Calculated properties

| formula | space group | case | functional | result | experiment |
|---|---|---|---|---|---|
| CdCl2 | R-3m | Sb substituting for Cd, 8.33% Sb | PBE+D3(BJ) | lattice parameter a 3.920 Å; c-axis length 17.46 Å; ⟨dNN⟩ (dopant site, 6-fold coordination) 2.870 Å; relative variation of the volume per atom 1.974 % | - |
| Co3NiAl4 | Im-3m | B substituting for Ni, 1 in 4 | DFT (PBE) | lattice parameter a 5.714 Å; ⟨dNN⟩ (dopant site, 8-fold coordination) 2.428 Å; relative variation of the volume per atom -0.870 % | - |
| Y2ScInN4 | Cm | - | DFT (PBE) | lattice parameter a 11.15 Å; cell length b 3.380 Å; c-axis length 5.839 Å; D_calc 6.020 g/cc; ⟨dNN⟩ 2.321 Å; lattice angle β of the conventional cell 99.24 degrees | - |
| GaBN2 | P3m1 | - | DFT (r2SCAN) | lattice parameter a 2.887 Å; c-axis length 4.786 Å | - |
| SnGe2Te3 | Cm | - | DFT (PBE) | lattice parameter a 7.771 Å; cell length b 4.310 Å; c-axis length 10.65 Å; D_calc 6.024 g/cc; ⟨dNN⟩ 2.885 Å; lattice angle β of the conventional cell 91.47 degrees | - |
| CsO3Cl | R3m | - | DFT (PBE) | lattice parameter a 6.483 Å; D_calc 3.334 g/cc; ⟨dNN⟩ 1.869 Å; average distance d_avg from Cs to the 9 nearest atoms 3.325 Å | a = 6.424, c = 8.254 Å (298 K, diffraction), density 3.57 g/cm³ (hexagonal, 298 K) |
| GeCr2SiSe6 | R3 | - | rVV10 | lattice parameter a 6.384 Å; c-axis length 19.46 Å; D_calc 4.921 g/cc; ⟨dNN⟩ 2.412 Å; average interlayer distance d 6.488 Å | - |
| MoWTi2Te8 | P3m1 | chlorine incorporated on the tellurium sublattice (site 1 of 8), 1 in 24 | rev-vdW-DF2 | lattice parameter a 3.598 Å; c-axis length 27.88 Å; ⟨dNN⟩ (dopant site, 3-fold coordination) 2.523 Å; relative variation of the volume per atom -0.585 % | - |
| Al2CuCo | P4/mmm | - | DFT (PBEsol) | lattice parameter a 2.855 Å; c-axis length 5.956 Å; D_calc 6.034 g/cc; ⟨dNN⟩ 2.482 Å; minimum interatomic distance 2.455 Å | - |
| B2 ZnY | Pm-3m | copper incorporated on the zinc sublattice, 1 in 16 | DFT (PBEsol) | lattice parameter a 3.510 Å; ⟨dNN⟩ (dopant site, 8-fold coordination) 3.006 Å; relative variation of the volume per atom -0.130 % | - |
| Cd2MgSeTe2 | Cm | - | DFT (r2SCAN) | lattice parameter a 14.93 Å; cell length b 4.520 Å; c-axis length 6.353 Å; D_calc 4.988 g/cc; ⟨dNN⟩ 2.679 Å; lattice angle β of the conventional cell 115.0 degrees | - |
| Si5C4Ge | P1 | - | DFT (PBE) | lattice parameter a 3.214 Å; cell length b 4.672 Å; c-axis length 8.822 Å; D_calc 3.454 g/cc; ⟨dNN⟩ 1.858 Å; average distance d_avg from Ge to the 3 nearest atoms 2.014 Å | - |
| Sn2PbBaO6 | Amm2 | - | DFT (PBE) | lattice parameter a 8.322 Å; cell length b 5.885 Å; c-axis length 5.926 Å | - |
| Nb2SiN | P4/mmm | - | DFT (r2SCAN) | lattice parameter a 3.379 Å; c-axis length 4.867 Å; D_calc 6.812 g/cc; ⟨dNN⟩ 2.389 Å; average distance d_avg from Si to the 6 nearest atoms 2.404 Å | - |
| MoN | P63/mmc | S substituting for N, 1 in 16 | DFT (PBE) | lattice parameter a 2.889 Å; c-axis length 11.50 Å; ⟨dNN⟩ (dopant site, 6-fold coordination) 2.319 Å; relative variation of the volume per atom 2.849 % | - |
| Zn2MgO3 | P3m1 | gallium incorporated on the zinc sublattice (site 1 of 4), 25% Ga | DFT (PBE) | lattice parameter a 3.334 Å; c-axis length 15.70 Å; ⟨dNN⟩ (dopant site, 4-fold coordination) 1.998 Å; relative variation of the volume per atom 2.540 % | - |